[r2SCANh+SOC] Hg₃Zn₄Se₇ (I4̄m2, tetragonal), at the lattice parameters of Hg₃Zn₄S₇: calculated Eg^dir = 1.337 eV
[MACE-MPA-0 (machine-learned potential)] SrMg₂O₃ (Immm, orthorhombic): E_f = -2.79 eV per atom
[PET-MAD-S 1.6 (machine-learned potential)] Heusler TiPd₂Sn (Fm3̄m, cubic): volume = 16.5 A^3/atom
[hybrid DFT (HSE06)] LaPt₂Mg₂ (P4/mmm, tetragonal) (remark: without LO-TO splitting): maximum zone-center phonon frequency (no LO-TO splitting) = 340 cm^-1
[DFT (r2SCAN)] Cu3Au-type VIr₃: density = 18.85 g cm⁻³, average nearest-neighbour interatomic distance = 2.694 Å, lattice parameter along the a axis = 3.809 Å, average of the 12 shortest interatomic distances from the V site = 2.694 Å; vs experimental value: a = 3.81 Å (diffraction)
[DFT (r2SCAN)] CsIrSe₂ (P3̄m1, trigonal), at the lattice parameters of CsIrS₂: softest optical mode frequency at q = 0 (negative if unstable) = 69.73 cm^-1, mean high-frequency relative permittivity = 9.376, long-wavelength index of refraction (isotropic average) = 3.062
[DFT (r2SCAN)] B₇P₂Bi₃Sb₂ (R3m, rhombohedral), under 2.5 GPa: volume = 16.9 A^3/atom
[LAK] Al5PSb4 (R3m): volume = 28.6 A^3/atom
[DFT-PBEsol] V₂Co (I4/mcm, tetragonal) (remark: without LO-TO splitting): maximum zone-center phonon frequency (no LO-TO splitting) = 395 cm^-1
[N12] SC16 GaAs (Pa3̄, cubic): E_f = -0.19 eV per atom; vs experimental value: GaAs (F-43m): formation enthalpy -71 kJ/mol (298 K)
[hybrid DFT (HSE06)] Ta₂TiN₃ (Amm2, orthorhombic) (remark: doubtful: it includes the strain energy of another functional's geometry): E_f = -1.32 eV per atom
[DFT (LDA)] V₂Ru (P4/mmm, tetragonal): volume = 12.8 A^3/atom
[DFT (r2SCAN)] HfNiAl₅ (P4/mmm, tetragonal): bulk resistivity at room temperature = 16.4 uOhm cm
[DFT (r2SCAN)] Ta₂WNb₂C₅ (P3m1, trigonal): DOS near EF (about ±0.2 eV) = 0.636 states/eV per atom
[hybrid DFT (HSE06)] SrMg₂PAs (P3m1, trigonal): elastic stiffness constant C13 = 27.11 GPa, elastic stiffness constant C33 = 100.5 GPa, elastic stiffness constant C44 = 45.08 GPa, ν_VRH = 0.199, longitudinal wave velocity of the polycrystalline aggregate = 5.737 km s⁻¹, isotropic aggregate VS = 3.515 km s⁻¹
[LMBJ] Cs2OsO2F4 (C2/m) (remark: doubtful): effective mass of electrons = 8.49 m_e